First-principles data

## KBO2 (R-3c)
r2SCAN+D4 results
ΔH_f: -2.48 eV/atom
measured: formation enthalpy -994.96 kJ/mol (298 K)

## lanthanum hexaboride (LaB6) (No. 221)
PBE0 results
ΔH_f: -0.60 eV/atom
measured: formation enthalpy -400 kJ/mol (cubic hexaboride)

## NaCeP2Se6 (P21/c)
PBE+D3 results
magnetization M: 0.10 μB/atom

## perovskite neodymium gallium oxide
vdW-DF-cx results
longitudinal acoustic velocity (v_L): 6.20 km/s
transverse sound velocity: 3.32 km/s
T_D: 486 K
measured: Debye temperature 514.2 K (77 K, from elastic constants, ultrasonic elastic constants)

## manganocolumbite (manganese(II) niobate)
revPBE results
atomic volume: 12.2 Å^3/atom
measured: volume 11.73 Å³/atom (diffraction)

## anhydrous beryllium sulfate (BeSO4) (No. 82)
vdW-DF3-opt2 results
lattice constant a: 4.454 angstrom
length of lattice vector c: 6.941 angstrom
measured: a = 4.49, c = 6.9 Å (diffraction)

## wurtzite GaN (P63mc)
MACE-MPA-0 (a learned potential that was trained on PBE), at its own relaxed structure and not DFT's results
ΔH_f: -0.48 eV/atom
measured: formation enthalpy -37.7 kcal/mol (standard heat of formation extracted from N2 equilibrium pressure curve, equilibrium N2 pressure)

## half-Heusler NiHoSb, at the r2SCAN geometry
CAM-B3LYP results
remark: 4f levels left out
theoretical E_g (direct): 3.59 eV

## caesium hexafluorohafnate (Cs2HfF6) (No. 164)
HSEsol results
remark: without LO-TO splitting
ω_max(Γ): 592 1/cm

## rhombohedral bismuth iron oxide (No. 161)
revTPSS results
atomic volume: 12.3 Å^3/atom
measured: volume 12.40 Å³/atom (10 K, diffraction)

## carobbiite (potassium fluoride)
r2SCAN+D4 results
remark: without LO-TO splitting
ω_max(Γ): 197 1/cm
measured: highest zone-centre phonon 185.8 cm⁻¹

## Ba(N3)2 (P21/m)
r2SCAN results
static k value: 6.9
measured: static permittivity 7.7